Crystal	Symmetry	Case	Theory	Remark	Volume per atom [Å^3/atom]	expt.
CaNiSi	P4/nmm	-	GGA-PBEsol	-	18.0	-
BiSeBr	#186	+1.5% biaxial strain in the (0001) plane	r2SCAN+D3(BJ)	-	32.2	-
Sn4PbTe5	#79	-	HISS	-	32.5	-
Sb4Se3	R-3m	-	r2SCAN+D3(BJ)	-	28.3	-
Pd9Al2Cd	#164	-	SevenNet-0 (machine-learned potential)	-	15.5	-
CaSn3Se4	Cmmm	-	r2SCAN-L	-	27.4	-
KLi2PO3S	Cm	-	r²SCAN	-	14.2	-
AlB2PAs2	#44	-1% uniaxial strain along [010]	r²SCAN	-	15.7	-
LaInO3	#194	-	HSE	-	15.6	LaInO3 (Pnma): volume 13.97 Å³/atom (295 K, diffraction)
Ca4AgAu3P4	#44	-	GGA-PBEsol	-	20.2	-
MnFeNiGa	F-43m	at 10 GPa	SCAN	-	11.0	-
SrLi2GeS2Se2	#5	+2% biaxial strain in the (001) plane	r²SCAN	-	23.3	-
YRu	#221	-	rev-vdW-DF2	-	19.3	-
Ag2Ga2GeO6	#12	at 6 GPa	GGA-PBEsol	-	12.0	-
TiNbGe	#129	-	MS2	-	16.1	-
LiTi2As3	P-4m2	-	DFT-LDA	-	15.5	-
YAlPAs	#160	-	HSE	-	26.8	-
GaAl4P2As3	#44	-	GFN1-xTB (tight binding)	-	21.8	-
W2IrCuAl2	#22	-	vdW-DF-cx	-	15.0	-
YFeSi	#129	-	r²SCAN	-	17.6	-
Na2InSbIBr5	#1	-	DFT-LDA	-	32.0	-
Ca2Rh	I4/mcm	-	PET-OMat-S (machine-learned potential)	-	26.1	-
MgZn2Sn3O6	#42	-	GGA-PBEsol	-	16.2	-
InAl3P2Bi2	Amm2	-	optB88-vdW	-	28.1	-
Al2CO	R-3m	+1.5% biaxial strain in the (10-10) plane	PET-OMat-S (machine-learned potential)	-	10.4	-
zinc-blende BeS	-	+1% biaxial strain in the (110) plane	OFR2	-	14.6	-
In4AlPAs4	#44	+1% uniaxial strain along [100]	SOGGA11	-	27.1	-
HfNbC2	#166	+1% biaxial strain in the (11-20) plane	DFT-LDA	-	11.5	-
RbKNaF3	#44	-	r²SCAN	-	18.9	-
Li2NbBiO6	#148	-	r2SCAN+D3(BJ)-ATM	-	11.1	-
Cu3Au-type TiIr3	-	+1% biaxial strain in the (111) plane	MS2	-	14.3	unstrained TiIr3 (Pm-3m): volume 14.36 Å³/atom (diffraction)
Hf2MoPd	#65	-	GGA-PBEsol	doubtful: it relaxed to a cell whose proportions differ from the given one's by over 8%	17.6	-